Ti (P6/mmm), Sn substituting for Ti (14-fold site), 1 in 36 by LDA (remark: doubtful: it includes the strain energy of another functional's geometry) → energy of substitution -1.12 eV
Ti3Ru4Al (Pmmm), Fe substituting for Ru (next to 4 Al and 4 Ti), 1 in 16 by HSE06 → energy of substitution 2.24 eV
Fe5Al8 (I-43m), Mn substituting for Al (12-fold site), 1 in 16 by PBEsol → energy of substitution 0.36 eV
Pb7S5Se2 (No. 166), V_Pb^0 center (site 3 of 4), 42-atom supercell, referenced to the pure elements by PET-OMAD-S (machine-learned potential) → ΔEf 1.52 eV
MnFe2F8 (No. 121), (110)-oriented surface, t_film = 10.0 Å by BEEF-vdW (remark: not the ground state; doubtful: it includes the strain energy of another functional's geometry) → specific surface energy 0.41 J m-2
ordered Cd0.6Zn0.4Te (No. 119), (100)-oriented surface, t_film = 8.9 Å by HISS → calculated band gap 2.60 eV; vs experiment: Cd0.6Zn0.4Te (alloy, F-43m): band gap = 1.84 eV (film, 4.5 K, exciton photoluminescence plus binding energy)
ordered Sr0.75Ca0.25ZrN2 (No. 12) by r²SCAN → D(E) averaged from about 0.4 eV below to about 0.4 eV above EF 0.156 states/eV per atom
LiO3 (No. 44), (100)-oriented surface, t_film = 8.2 Å by PBEsol → work function Φ 5.27 eV
Mn6ZnGeN2 (No. 123), Mg_Zn center, 1-in-4 replacement by r²SCAN (remark: doubtful) → energy of substitution 0.32 eV
In6GaAs6Sb (No. 1), V_As^0 center (site 3 of 6), 28-atom supercell, referenced to the pure elements by r2SCAN+D4 → ΔEf 2.85 eV
CaTi2WO8 (No. 12), (110)-oriented surface, t_film = 14.1 Å by HSE06 → E_vac − E_VBM 8.83 eV
NbRu5Si4 (No. 123), (110)-oriented surface, t_film = 4.1 Å by optB88-vdW (remark: doubtful: it includes the strain energy of another functional's geometry) → specific surface energy 2.03 J m-2
ordered SrSe0.8Te0.2 (No. 87), (100)-oriented surface, t_film = 14.9 Å by PBEsol+D3(BJ) (remark: doubtful: it includes the strain energy of another functional's geometry) → specific surface energy 0.82 J m-2
KOsOCl4 (C2/m), sheet, 2 layers by HSE06+D3(BJ) → calculated band gap 0.00 eV
HfTi5N5 (No. 12) by vdW-DF-C09 → D(E) averaged from about 0.4 eV below to about 0.4 eV above EF 0.476 states/eV per atom
Sr2Pt3GaSi4 (No. 21), Ge_Si center (site 1 of 3), 1-in-12 replacement by LDA (remark: doubtful: it includes the strain energy of another functional's geometry) → energy of substitution 0.37 eV
Ta12Cr (No. 166) by r²SCAN → D(E) averaged from about 0.4 eV below to about 0.4 eV above EF 0.751 states/eV per atom
delta-Al3Ni2, Zr_Al center (6-fold site), 1-in-18 replacement by SCAN → D(E) averaged from about 0.4 eV below to about 0.4 eV above EF 0.299 states/eV per atom
InSn5 (Cmmm), (010) surface, 14.4 Å film by r²SCAN → average nearest-neighbour interatomic distance 3.147 Å, slab thickness d between the centres of the outermost atoms 11.68 Å, smallest interatomic separation 3.081 Å
NbMnCoGa (No. 216), V_Ga^0 center, 32-atom supercell, referenced to the pure elements by PBEsol → ΔEf 4.21 eV
TeAsCl (No. 156), 2D sheet, number of layers: 2 by MS0 → calculated band gap 0.38 eV
CaMg8Pd4 (No. 12), Ag_Pd center, 1-in-8 replacement by PBEsol → energy of substitution 0.96 eV
HfB2 (No. 164), Mg_Hf center, 1-in-18 replacement by r²SCAN → D(E) averaged from about 0.4 eV below to about 0.4 eV above EF 0.072 states/eV per atom
K2AgSb (No. 63), Zn_Ag center, 1-in-8 replacement by r2SCAN+D4 (remark: doubtful) → energy of substitution 0.82 eV